First-principles data

GGA-PBE run on Mg2HfSiO6 in R3 (remark: doubtful) finished: hole effective mass m_h* harmonically averaged over directions = 3.008 m_e
LDA run on spinel copper(II) gallate finished: net magnetization = 0.13 Bohr magnetons per atom
GGA-PBEsol run on fcc iridium finished: volume per atom = 14.1 Å3/atom [observed: volume = 14.15 Å³/atom (diffraction)]
GFN1-xTB (tight binding) run on In6N5P in P3m1, +0.8% biaxial strain in the (0001) plane finished: volume per atom = 19.0 Å3/atom